BiCsSSe in R3m, no. 160 / DFT-PBEsol / enthalpy of formation: -0.80 eV per atom
Pb<sub>7</sub>SSe<sub>4</sub>Te<sub>2</sub> in R-3m, no. 166 / PET-OMat-S (machine-learned potential) / bulk elastic modulus: 44 GPa
BaSbAsO6 in P312 / DFT (r2SCAN) / computed smallest valence-to-conduction band gap at the same k-point: 3.988 eV
Au<sub>7</sub>Ge in Fm-3m, no. 225 / DFT-PBEsol (remark: doubtful) / density of states within about 0.2 eV of the Fermi energy: 0.316 states/eV per atom
TaW<sub>7</sub> in P4/mmm, no. 123 / HSE03 / density of states within about 0.2 eV of the Fermi energy: 0.288 states/eV per atom
Ge<sub>2</sub>HfRu<sub>4</sub>Si<sub>2</sub>Zr<sub>2</sub> in Immm, no. 71 / PET-OMat-S (machine-learned potential) / enthalpy of formation: -0.70 eV per atom
Ge<sub>4</sub>P<sub>4</sub>Ru in P1, no. 1, -2.25% uniaxial strain along [100] / DFT (r2SCAN) / electron effective mass: 0.24 m_e
C<sub>18</sub>H<sub>12</sub>N<sub>4</sub> in P-1, no. 2, +1.5% biaxial strain in the (001) plane / HSE06+D3 / computed smallest valence-to-conduction band gap at the same k-point: 2.404 eV
Ru2VO6 in Cmmm / SevenNet-l3i5 (machine-learned potential) (remark: doubtful: it relaxed to a cell whose proportions differ from the given one's by over 8%; without LO-TO splitting) / maximum zone-center phonon frequency (no LO-TO splitting): 590 cm^-1
Al<sub>4</sub>Mn<sub>3</sub> in I4/mmm, no. 139 / DFT (r2SCAN) / density of states within about 0.2 eV of the Fermi energy: 0.437 states/eV per atom / spin polarization ratio near the Fermi energy: -24.45 % / maximum atom-resolved spin moment: 3.444 μB
Cd<sub>3</sub>Hg<sub>2</sub>S<sub>5</sub> in Imm2, no. 44, +1.5% biaxial strain in the (001) plane / Stillinger-Weber (force field) / cell volume per atom: 25.4 Å³/atom
Hg<sub>3</sub>Mn<sub>4</sub>S<sub>3</sub>Te<sub>4</sub> in R3m, no. 160, on the lattice of Hg3Zn4S3Te4 / DFT (r2SCAN) / magnetic moment per atom: 1.42 μ_B/atom
Ge<sub>4</sub>HfV<sub>6</sub>Zr in Amm2, no. 38, -1.2% biaxial strain in the (001) plane / DFT (r2SCAN) / unit-cell parameter a: 5.062 Å / b-axis length: 5.057 Å / c-axis lattice parameter: 14.18 Å / mass density: 7.922 g cm⁻³ / mean nearest-neighbor separation: 2.572 Å / distance from vanadium to the closest atom in its first coordination shell: 2.524 Å
wolframite-type indium orthovanadate, -1% biaxial strain in the (100) plane / PBE0 / computed band-gap energy: 3.84 eV
Mn3FeAl4 in P4/mmm, -4.5% uniaxial strain along [001], other dimensions held / DFT-PBEsol / density of states within about 0.2 eV of the Fermi energy: 0.840 states/eV per atom / spin polarization ratio near the Fermi energy: -72.28 % / maximum atom-resolved spin moment: 1.941 μB / magnetocrystalline anisotropy energy (positive for an easy axis): 0.101 meV per atom / MAE per unit volume (positive for easy-axis anisotropy): 1.385 MJ/m³ / orbital moment m<sub>orb</sub> of the most strongly magnetic element: 0.047 μB
FeGaIr<sub>2</sub>PdTi<sub>2</sub>Zn in I2<sub>1</sub>2<sub>1</sub>2<sub>1</sub>, no. 24, +2.4% uniaxial strain along [100] / vdW-DF2 / magnetic moment per atom: 0.01 μ_B/atom
Fe<sub>15</sub>Pd in Pm-3m, no. 221 / DFT (r2SCAN) / enthalpy of formation: -0.02 eV per atom
GeSe<sub>4</sub>Sn<sub>3</sub> in R3m, no. 160 / DFT-PBEsol / cell volume per atom: 25.8 Å³/atom
Ni<sub>3</sub>Sn<sub>4</sub> in C2/m, no. 12, +3% shear strain between [001] and [010] / DFT (r2SCAN) / mean nearest-neighbor separation: 2.573 Å / distance from nickel to the closest atom in its first coordination shell: 2.534 Å / longest Ni–neighbour distance in the first coordination sphere: 2.745 Å
Au<sub>2</sub>InSc<sub>3</sub> in P4/mmm, no. 123 / hybrid DFT (HSE06) / computed band-gap energy: 0.00 eV
AlAsBN in P3m1, no. 156, on the lattice of AlBNP / HLE17 / computed band-gap energy: 0.00 eV
Ir<sub>2</sub>NiSiTi<sub>3</sub>Zn<sub>2</sub> in Amm2, no. 38 / DFT (r2SCAN) / density of states within about 0.2 eV of the Fermi energy: 0.500 states/eV per atom
Co<sub>3</sub>Ni<sub>3</sub>Ru<sub>2</sub>Ta<sub>2</sub>Ti<sub>2</sub> in Cm, no. 8 / DFT-PBEsol / density of states within about 0.4 eV of the Fermi energy: 1.304 states/eV per atom
rhombohedral barium bismuth oxide, -3% uniaxial strain along [0001] / SCAN+rVV10 / computed band-gap energy: 0.35 eV
antiperovskite Y3SnC / DFT (r2SCAN) / cell volume per atom: 23.3 Å³/atom
C<sub>3</sub>Mo<sub>2</sub>NTi<sub>2</sub> in R-3m, no. 166 / PBEsol+DMFT / largest screened d-shell local moment in the paramagnetic phase: 0.063 μB / largest equal-time local magnetic moment of any d shell: 1.731 μB / m*/m<sub>band</sub>: 1.100
CdPb<sub>3</sub>S<sub>3</sub>Se in R3m, no. 160 / DFT (r2SCAN) / mass density: 7.371 g cm⁻³ / mean nearest-neighbor separation: 2.917 Å / unit-cell parameter a: 4.165 Å / c-axis lattice parameter: 40.91 Å / mean distance between the cadmium site and the 6 closest atoms: 2.801 Å
Co<sub>4</sub>Ga<sub>3</sub>Ge in P4/mmm, no. 123 / PBEsol+DMFT / largest screened d-shell local moment in the paramagnetic phase: 0.307 μB / largest equal-time local magnetic moment of any d shell: 1.375 μB / m*/m<sub>band</sub>: 1.580
Cu2AuSn in P4/mmm / DFT (LDA) / density of states within about 0.2 eV of the Fermi energy: 0.306 states/eV per atom
MnNi2Ga in P4/mmm / PET-OMat-S (machine-learned potential) (remark: not the ground state) / enthalpy of formation: -0.27 eV per atom; vs experiment: MnNi2Ga (Fm-3m): formation enthalpy = -119.2 kJ/mol (298 K, direct reaction calorimetry)
H<sub>2</sub>Mg<sub>3</sub>Pb in Cmcm, no. 63 / HISS / G<sub>H</sub>: 27.85 GPa / VRH Young's modulus: 70.50 GPa / Hill-averaged Poisson ratio: 0.266 / polycrystalline longitudinal elastic wave velocity v<sub>l</sub>: 4.229 km s⁻¹ / v<sub>t</sub> (polycrystal): 2.389 km s⁻¹ / Θ<sub>D</sub> (elastic): 314.0 K
UWB4 in Cmmm, +3% biaxial strain in the (001) plane, other dimensions held / AM05+SOC (remark: doubtful) / magnetic moment per atom: 0.10 μ_B/atom